{"compound": "monoclinic AgCuO2", "space_group": "C2/m", "system": "(010) surface, film 5.7 angstroms in thickness", "method": "PBE", "N(E) within ~0.2 eV of EF [states/eV per atom]": 0.666}
{"compound": "monoclinic TeSe", "space_group": "P2", "method": "r2SCAN+rVV10", "V/N [Å3/atom]": 30.9}
{"compound": "cubic Be4Se3S", "space_group": "P-43m", "method": "r2SCAN", "V/N [Å3/atom]": 16.5}
{"compound": "KAgAlF5", "space_group": "Pmmm", "method": "PBEsol", "electron effective mass [m0]": 0.64}
{"compound": "trigonal GaAlN2", "space_group": "P3m1", "system": "(11-20) surface, film 6.3 angstroms in thickness", "method": "PBE0@PBE", "E_vac − E_VBM [eV]": 7.12}
{"compound": "BeAlGaO4", "space_group": "P21/m", "method": "PBEsol", "electron effective mass [m0]": 0.40}
{"compound": "AlAsS2Se2", "space_group": "P-4", "system": "Sb substituting for As, 1 in 4", "method": "PBE+D3(BJ)", "unit cell dimension a [Å]": 6.160, "unit cell dimension c [Å]": 8.416, "avg. dopant–NN distance (4 neighbors) [Å]": 2.465, "per-atom volume change ΔV/V0 [%]": 2.316}
{"compound": "ZrS2", "space_group": "P21/c", "system": "(001) surface, 6.2 Å film", "method": "HSE06@PBE", "E_vac − E_VBM [eV]": 6.99, "measured": "ZrS2 (P-3m1): ionisation energy 6.9 eV (single crystal, (001) face, photoemission threshold)"}
{"compound": "hexagonal In2SeS", "space_group": "P63mc", "system": "N at the S position (N(S)), 1 out of 8", "method": "LDA", "calculated gap between the highest occupied and lowest unoccupied levels [eV]": 0.000}
{"compound": "InGaBi2", "space_group": "R-3m", "system": "(11-20) surface, 8.5 Å film", "method": "r2SCAN", "electron work function [eV]": 4.30}
{"compound": "tetragonal TiNbCN", "space_group": "P4/mmm", "system": "neutral C vacancy (V(C)), supercell of 32 atoms", "method": "r2SCAN", "N(E) within ~0.4 eV of EF [states/eV per atom]": 0.399}
{"compound": "trigonal In3P2As", "space_group": "P3m1", "system": "(11-20) surface, film 6.4 angstroms in thickness", "method": "r2SCAN+D3(BJ)", "calculated direct gap Eg,dir [eV]": 1.149}